Simulation summary

## SnNiAg2 [Fm-3m, cubic]
PBEsol results
remark: without LO-TO splitting
highest phonon wavenumber at q = 0 (without LO–TO splitting): 165 cm^-1

## In4PAs3 [P-43m, cubic], +1.6% uniaxial strain along [111]
PBEsol results
remark: without LO-TO splitting
highest phonon wavenumber at q = 0 (without LO–TO splitting): 291 cm^-1

## B2 PdAl [Pm-3m], at 5 GPa
MEAM (force field) results
remark: without LO-TO splitting
highest phonon wavenumber at q = 0 (without LO–TO splitting): 273 cm^-1

## Cs2Sn2Cl3I3 [P-4m2]
PET-OMAD-S (machine-learned potential) results
remark: without LO-TO splitting
highest phonon wavenumber at q = 0 (without LO–TO splitting): 188 cm^-1

## Na5Cl4Br [I4/mmm, tetragonal], on the lattice of Ag5Cl4Br
PBEsol results
remark: without LO-TO splitting
highest phonon wavenumber at q = 0 (without LO–TO splitting): 254 cm^-1

## zincblende indium monoantimonide [F-43m, cubic], -1% uniaxial strain along [001]
optB88-vdW results
remark: without LO-TO splitting
highest phonon wavenumber at q = 0 (without LO–TO splitting): 170 cm^-1
expt.: unstrained InSb (zincblende, F-43m): highest zone-centre phonon = 179.6 cm⁻¹ (300 K, polarized micro-Raman)

## PtSn2S4Se2, atomically thin sheet, +0.8% biaxial strain in its plane
PET-MAD-S 1.6 (machine-learned potential) results
remark: without LO-TO splitting
highest phonon wavenumber at q = 0 (without LO–TO splitting): 313 cm^-1

## zirconium(IV) selenide (ZrSe2) [P-3m1, trigonal], +2% uniaxial strain along [1-100], other dimensions held
PBE+D3(BJ) results
remark: without LO-TO splitting
highest phonon wavenumber at q = 0 (without LO–TO splitting): 243 cm^-1

## Sn2GeSiO8 [Cmm2, orthorhombic]
rigid-ion Morse (force field) results
remark: without LO-TO splitting
highest phonon wavenumber at q = 0 (without LO–TO splitting): 943 cm^-1

## NiAu7 [Fm-3m]
PBE results
remark: without LO-TO splitting
highest phonon wavenumber at q = 0 (without LO–TO splitting): 159 cm^-1

## ZrSiGe2 [P-4m2, tetragonal]
PBEsol results
remark: without LO-TO splitting
highest phonon wavenumber at q = 0 (without LO–TO splitting): 325 cm^-1

## Ga2AsBr [R3m, rhombohedral], -0.5% biaxial strain in the (0001) plane
rev-vdW-DF2 results
remark: without LO-TO splitting
highest phonon wavenumber at q = 0 (without LO–TO splitting): 270 cm^-1

## calcium difluoride (CaF2) [Pmc21, orthorhombic], +2.25% shear strain between [100] and [010]
PBE results
remark: without LO-TO splitting
highest phonon wavenumber at q = 0 (without LO–TO splitting): 391 cm^-1
expt.: unstrained CaF2 (fluorite, Fm-3m): highest zone-centre phonon = 320 cm⁻¹ (Raman spectroscopy)

## Rb3Ta2NbO9 [P-3m1]
SevenNet-l3i5 (machine-learned potential) results
remark: without LO-TO splitting
highest phonon wavenumber at q = 0 (without LO–TO splitting): 797 cm^-1

## Ru2CoNiSi8 [Cm]
PET-OMat-S (machine-learned potential) results
remark: without LO-TO splitting
highest phonon wavenumber at q = 0 (without LO–TO splitting): 398 cm^-1

## TiSi2GeO8 [P-1]
PBEsol results
remark: without LO-TO splitting
highest phonon wavenumber at q = 0 (without LO–TO splitting): 856 cm^-1

## Ni6MnV [Pmm2, orthorhombic]
SevenNet-0 (machine-learned potential) results
remark: without LO-TO splitting
highest phonon wavenumber at q = 0 (without LO–TO splitting): 292 cm^-1

## GaCu2ScO4 [P-3m1, trigonal], +3% biaxial strain in the (0001) plane
r2SCAN results
remark: without LO-TO splitting
highest phonon wavenumber at q = 0 (without LO–TO splitting): 743 cm^-1

## Cd5S3Se2 [R3m, rhombohedral]
PBEsol results
remark: without LO-TO splitting
highest phonon wavenumber at q = 0 (without LO–TO splitting): 289 cm^-1

## MgAg2SiSe4 [I-4]
MACE-MPA-0 (machine-learned potential) results
remark: without LO-TO splitting
highest phonon wavenumber at q = 0 (without LO–TO splitting): 364 cm^-1

## InScN2 [R-3m, rhombohedral], +3% biaxial strain in the (10-10) plane, other dimensions held
PET-OMAD-S+D3(BJ) (machine-learned potential) results
remark: without LO-TO splitting
highest phonon wavenumber at q = 0 (without LO–TO splitting): 549 cm^-1

## Be2CdN2 [P-3m1, trigonal], on the lattice of MgBe2N2
PBEsol results
remark: without LO-TO splitting
highest phonon wavenumber at q = 0 (without LO–TO splitting): 907 cm^-1

## fluorite-type CoSi2 [Fm-3m], +1% uniaxial strain along [111], other dimensions held
PET-OMAD-S (machine-learned potential) results
remark: without LO-TO splitting
highest phonon wavenumber at q = 0 (without LO–TO splitting): 335 cm^-1

## In2GaSb3 [P3m1]
PBEsol results
remark: without LO-TO splitting
highest phonon wavenumber at q = 0 (without LO–TO splitting): 206 cm^-1

## magnesium germanium nitride (MgGeN2) [R3m, rhombohedral], at 5 GPa
PBE results
remark: without LO-TO splitting
highest phonon wavenumber at q = 0 (without LO–TO splitting): 819 cm^-1

## Sn2Ir [Fm-3m, cubic], at 3 GPa
LDA results
remark: without LO-TO splitting
highest phonon wavenumber at q = 0 (without LO–TO splitting): 161 cm^-1

## GaBN2 [P3m1, trigonal]
optB88-vdW results
remark: without LO-TO splitting
highest phonon wavenumber at q = 0 (without LO–TO splitting): 1028 cm^-1

## SmO [Fm-3m, cubic], at 6 GPa
PBE results
remark: without LO-TO splitting
highest phonon wavenumber at q = 0 (without LO–TO splitting): 307 cm^-1

## alpha-cobalt metal [P63/mmc, hexagonal], at 15 GPa
PBEsol results
remark: without LO-TO splitting
highest phonon wavenumber at q = 0 (without LO–TO splitting): 315 cm^-1

## CdCsI2Br [Pmmm, orthorhombic], -1.2% uniaxial strain along [010]
PET-MAD-S 1.6 (machine-learned potential) results
remark: without LO-TO splitting
highest phonon wavenumber at q = 0 (without LO–TO splitting): 166 cm^-1

## CaSrF4 [R-3m, rhombohedral]
PBE results
remark: without LO-TO splitting
highest phonon wavenumber at q = 0 (without LO–TO splitting): 312 cm^-1

## PtAu [P4/mmm], +1% biaxial strain in the (110) plane
PET-OMAD-S (machine-learned potential) results
remark: without LO-TO splitting
highest phonon wavenumber at q = 0 (without LO–TO splitting): 173 cm^-1